First-principles data

According to PBE, N substituting for O (NO) (site 4 of 8) in ordered Ta1.5Nb0.5O5 (Cm, no. 8) (5% N) has an a-axis lattice constant of 7.774 Å, a cell parameter along the b axis of 7.782 Å, a c-axis length of 6.855 Å, a mean distance between the dopant and its 2 nearest neighbours of 2.018 Å and a ΔV_atom/V_atom of 0.551 %. According to PBE+D3(BJ), MoSeS (P-3m1) has an a-axis lattice constant of 3.210 Å and a c-axis length of 24.81 Å. According to PBEsol, Si substituting for Bi (SiBi) in BiKF6 (P4_2/mcm, no. 132) (1 in 4) has an a-axis lattice constant of 5.294 Å, a c-axis length of 9.877 Å, a mean distance between the dopant and its 6 nearest neighbours of 1.698 Å and a ΔV_atom/V_atom of -3.048 %. According to PBE, TlTaS3 (Pnma) has an a-axis lattice constant of 9.426 Å, a cell parameter along the b axis of 3.533 Å, a c-axis length of 14.68 Å, a calculated density of 6.543 g/cc, a ⟨dNN⟩ of 2.518 Å and a shortest nearest-neighbor distance of 2.263 Å. As measured, TlTaS3 (Pnma) has a = 9.228, b = 3.503, c = 14.209 Å (diffraction, on the paper's own axes). At the PBEsol level, a nanosheet of ZrF2 shows an a-axis lattice constant of 3.051 Å, a ⟨dNN⟩ of 2.236 Å, a geometric thickness (center to center of the outermost atoms) of 2.753 Å and an average nearest-neighbor distance around F (CN = 3) of 2.236 Å. According to PBE+D3(BJ), SnTiSe4 (P3m1, no. 156) has an a-axis lattice constant of 3.677 Å and a c-axis length of 12.05 Å. At the PBE level, a (010) thin film of ordered NiGe0.5Si0.5 (about 12 Å thick (on the ordered crystal's own axes)) shows an a-axis lattice constant of 3.453 Å, a cell parameter along the b axis of 5.247 Å, a ⟨dNN⟩ of 2.305 Å and a geometric thickness (center to center of the outermost atoms) of 9.990 Å. According to PBE, rock-salt TaC (Fm-3m, no. 225) has an a-axis lattice constant of 4.479 Å. As measured, TaC (Fm-3m) has a = 4.455 Å (rock-salt (B1), most probable value of several determinations). At the r²SCAN level, RhAl2 (P4/mmm) shows an a-axis lattice constant of 4.238 Å and a c-axis length of 2.784 Å. According to r²SCAN, a sheet of ZrSSe has an a-axis lattice constant of 3.752 Å, a cell parameter along the b axis of 6.490 Å and a geometric thickness (center to center of the outermost atoms) of 3.205 Å. According to r²SCAN, Mo2WZr3N6 (P1, no. 1) has an a-axis lattice constant of 5.146 Å, a cell parameter along the b axis of 5.146 Å and a c-axis length of 6.528 Å. At the PBE+D3(BJ) level, Lu substituting for Zr (LuZr) in MoZrS4 (Pmmn, no. 59) (1 in 4) shows an a-axis lattice constant of 3.340 Å, a cell parameter along the b axis of 11.64 Å, a c-axis length of 5.913 Å, a mean distance between the dopant and its 6 nearest neighbours of 2.602 Å and a ΔV_atom/V_atom of 0.653 %. At the PBEsol level, PbMgO2 (P4/nmm, no. 129) shows an a-axis lattice constant of 3.979 Å and a c-axis length of 9.101 Å. According to PBEsol, V2N (I41/amd) has an a-axis lattice constant of 3.969 Å, a c-axis length of 7.954 Å, a calculated density of 6.142 g/cc, a ⟨dNN⟩ of 1.930 Å and a shortest nearest-neighbor distance of 1.930 Å. When V2N (P-31m) is measured, the density is 5.99 g/cm³. According to PBE, a nanosheet of MoSe2 has an a-axis lattice constant of 3.318 Å, a ⟨dNN⟩ of 2.541 Å, a geometric thickness (center to center of the outermost atoms) of 3.339 Å and an average nearest-neighbor distance around Se (CN = 3) of 2.541 Å. At the PBEsol level, Y substituting for Zr (YZr) in MoTiZrSi6 (P2, no. 3) (1 in 4) shows an a-axis lattice constant of 4.772 Å, a cell parameter along the b axis of 6.602 Å, a c-axis length of 4.776 Å, a mean distance between the dopant and its 10 nearest neighbours of 2.767 Å and a ΔV_atom/V_atom of 1.241 %.